DFT results

formula	symmetry	system	method	remark	result	experimental value
InGa4Al3Sb4As4	Pm	-	DFT (PBEsol)	-	mean atomic volume 26.3 Å³/atom	-
Tl3SbS3	R3m	neutral antimony vacancy (V_Sb), 28-atom cell, from the pure elements	rev-vdW-DF2	doubtful: it includes the strain energy of another functional's geometry	ΔE_f 3.41 eV	-
Mg4GeSiO8	P3m1	substitutional lithium on the magnesium site (Li_Mg) (site 2 of 2), 1 in 8	DFT (PBE)	doubtful	net μ_spin per cell 1 μ_B	-
BN	P-6m2	atomically thin sheet, 3 layers	HSE06@PBE	-	valence band maximum below the vacuum level 6.59 eV	-
Cd2MgZnS3Te	Pm	-	DFT (PBEsol)	doubtful	static relative permittivity 9.4	-
(11-20)-oriented HfMoN2 surface	P-6m2	8.8 Å film	DFT (PBE)	-	density of electronic states g(E) within roughly 0.2 eV on either side of the Fermi level 0.446 states/eV per atom	-
ScNi2	Fd-3m	neutral N interstitial, 24-atom cell	DFT (PBEsol)	-	density of electronic states g(E) within roughly 0.4 eV on either side of the Fermi level 0.691 states/eV per atom	-
TaNbWC3	I4mm	-	PET-MAD-S 1.6 (machine-learned potential)	-	lowest Γ-point phonon frequency excluding acoustic modes (imaginary reported as negative) 47.20 cm⁻¹	-
(110)-oriented Heusler NbRu2Al surface	-	8.7 Å film	optB88-vdW	-	density of electronic states g(E) within roughly 0.2 eV on either side of the Fermi level 0.572 states/eV per atom	-
GeSi5C5Sn	P3m1	Sb substituting for Si (site 1 of 5), 1 in 15	DFT-LDA	doubtful: it includes the strain energy of another functional's geometry	substitution energy E_sub 3.69 eV	-
ordered HgS0.25Te0.75	Fmm2	-	Stillinger-Weber (force field)	-	mean atomic volume 31.3 Å³/atom	-
HfSnSe2Te2	Pm	sheet, 2 layers	PBE+D3(BJ)	doubtful	density of electronic states g(E) within roughly 0.2 eV on either side of the Fermi level 0.253 states/eV per atom	-
(001)-oriented PtSn4 surface	Ccce	6.4 Å film	DFT (PBE)	doubtful: it includes the strain energy of another functional's geometry	surface energy σ 0.69 J m⁻²	-
Rb2ScInF6	Fm-3m	-	r2SCAN meta-GGA	doubtful: it includes the strain energy of another functional's geometry	E_f -3.27 eV/atom	-
Fe3CoNi2	P4/mmm	Zn substituting for Ni, 25% Zn	DFT (PBEsol)	-	density of electronic states g(E) within roughly 0.4 eV on either side of the Fermi level 1.073 states/eV per atom; spin polarization around the Fermi energy -27.78 %; net μ_spin per cell 19.04 μ_B; maximum site-projected spin moment 2.485 μ_B	-
(010)-oriented ordered PbS0.2Se0.8 surface	Immm	9.3 Å film	DFT (PBE)	-	surface energy σ 0.21 J m⁻²	-
fluorite-type CoSi2	Fm-3m	(111) surface, 18.4 Å film	WC	doubtful: it includes the strain energy of another functional's geometry	surface energy σ 1.68 J m⁻²	-
Li2ZnGeO4	Pc	substitutional nitrogen on the oxygen site (N_O) (site 3 of 4), 12.5% N	DFT (PBE)	-	net μ_spin per cell 1 μ_B; maximum site-projected spin moment 0.277 μ_B	-
HgTe	F-43m	-	Stillinger-Weber (force field)	-	mean atomic volume 33.7 Å³/atom	volume 33.85 Å³/atom (diffraction)
ordered Hf0.5Zr0.5O2	I-4m2	-	MACE-MPA-0 (machine-learned potential)	-	mean atomic volume 14.6 Å³/atom	-
ordered Sn0.25Ge0.75	Cm	-	r2SCAN meta-GGA	-	calculated E_gap 0.00 eV	-
Sn2GeSiO8	Cmm2	neutral tin vacancy (V_Sn) (site 1 of 2), 24-atom cell	DFT (PBEsol)	-	average outward displacement of the defect's nearest neighbors 0.062 Å; greatest distance moved by any host atom 0.116 Å	-
Ru3RhAl4	Im-3m	neutral aluminum on the rhodium site (Al_Rh), 32-atom cell	r2SCAN meta-GGA	doubtful	density of electronic states g(E) within roughly 0.4 eV on either side of the Fermi level 0.591 states/eV per atom	-
ordered W0.5Mo0.5O2	P-6m2	substitutional hafnium on the tungsten site (Hf_W), 1 in 4	DFT-LDA	-	net μ_spin per cell 0.000 μ_B; maximum site-projected spin moment 0.000 μ_B	-